Q: What does PBE give for fluorite-type CoSi2 [Fm-3m] (uniaxial [111] strain of -1%)?
A: The lowest optical-branch frequency at the BZ center (negative for an imaginary mode) is 325.5 cm⁻¹.

Task: estimate the r2SCAN+D3(BJ) result for PbSiAs2 [R3m] (under an applied pressure of 1.5 GPa).
Answer: atomic volume 27 Å³/atom

Q: What does PET-OMat-S (machine-learned potential) give for TiMoN2 [P3m1] (-3% biaxial strain in the (0001) plane)?
A: The atomic volume is 10 Å³/atom.

Task: estimate the LAK result for Mo2S3Se [P3m1] (+1.5% isotropic strain within the (0001) plane).
Answer: computed band gap 0.6 eV
In experiments on Mo2S3Se (alloy, P63/mmc), the optical gap is 1.79 eV (1 layer, photoluminescence).

Q: What does PBE0 give for YScO3 [P3m1]?
A: The computed minimum vertical band gap is 6.371 eV.

Task: estimate the PBE result for LiAlO2 [P3m1].
Answer: unit-cell edge length a 3.065 Å, length of lattice vector c 5.050 Å, ρ_calc 2.664 g/cm³, mean nearest-neighbour distance 1.783 Å and d_min(Al–any atom) 1.691 Å
In the lab, LiAlO2 (γ, P41212) shows a density of 2.615 g/cm³.

Q: What does PBE give for a two-dimensional (2D) nanosheet of InTe (uniaxial strain εyy = +1%, y in-plane and ⊥ shortest lattice vector)?
A: The electron affinity is 4.1 eV.

Q: What does PBE give for Ba3ZrSn2O9 [P4/mmm]?
A: The atomic volume is 15 Å³/atom.

Task: estimate the PET-OMat-S (machine-learned potential) result for BaCoOSe [Cmcm] (remark: without LO-TO splitting).
Answer: top zone-centre optical mode 602 cm⁻¹

Task: estimate the PBE+D3(BJ) result for NbSSe [P-6m2] (-3% uniaxial strain along [0001]).
Answer: atomic volume 19 Å³/atom

Task: estimate the HSE06@PBE result for sillimanite (Al2SiO5) [Pnma].
Answer: computed minimum vertical band gap 6.942 eV
Experiment gives it a band gap of 9.1 eV (single crystal, XPS valence edge plus core-level electron energy loss onset).

Q: What does LDA give for HfCoSi [F-43m]?
A: The density of electronic states g(E) within roughly 0.2 eV on either side of the Fermi level is 1.673 states/eV per atom, the Fermi velocity averaged over the Fermi surface is 1.633 10⁵ m/s, the spin polarization near EF is -12.45 % and the maximum site-projected spin moment is 0.307 μ_B.